DFT results

Formula & Space group & experiment & Functional & Result \\
\hline
IrRhMgH$_6$ & I4mm & - & DFT-PBEsol & density 6.96 g cm⁻³; D(E$_F$) 0.20 per eV per atom \\
FeF3 & Fd-3m & volume = 17.20 Å³/atom (diffraction) & DFT-r2SCAN & volume per atom 17.3 Å³ per atom \\
AgLuSe$_2$ & P$\bar{3}$m1 & - & r2SCAN with spin-orbit coupling & VBM spin splitting (r2SCAN) 0.000 meV; r2SCAN Rashba coefficient α$_R$ at the valence band maximum 0.00 eV Å; spin splitting at the bottom of the conduction band with the r2SCAN meta-GGA 0.000 meV; Rashba parameter at the conduction band minimum (r2SCAN) 0.00 eV Å; valley splitting at the valence band maximum (r2SCAN) 0.000 meV \\
MnZnCs$_2$F$_6$ & P4/mmm & - & r2SCAN+U & computed E$_{gap}$ 4.28 eV \\
Pd$_2$MnF$_6$ & P$\bar{3}$1m & - & DFT-HSE06 & computed minimum vertical gap between the valence and conduction bands 2.87 eV; density 5.22 g cm⁻³ \\
Rb2Ag(CN)2 & P-1 & - & DFT-r2SCAN & volume per atom 26.2 Å³ per atom \\
AlPO$_4$ & R$\bar{3}$ & AlPO4 (berlinite, P3121): density = 2.58 g/cm³ & r2SCAN+rVV10 & density 2.32 g cm⁻³; decomposition energy (negative if stable) 42 meV atom⁻¹; E$_{coh}$ per atom 5.96 eV atom⁻¹ \\
Zn$_3$Lu & Cmcm & - & DFT-r2SCAN & shear modulus G 44 GPa; E 112 GPa \\
LaHBr$_2$ & P6$_3$/mmc & - & r2SCAN+rVV10 & density 4.88 g cm⁻³; decomposition energy (negative if stable) -42 meV atom⁻¹; E$_{coh}$ per atom 4.22 eV atom⁻¹ \\
VUNaO$_6$ & P2$_1$/c & - & DFT-r2SCAN & formation energy from the elements -2.85 eV atom⁻¹ \\
Ra3BiMnF5 & P4/nmm & - & r2SCAN+U & density 7.14 g cm⁻³; decomposition energy (negative if stable) -34 meV atom⁻¹ \\
Mg2HgF6 & C2/m & - & DFT-r2SCAN & ion-clamped dielectric constant (r²SCAN) 2.27 \\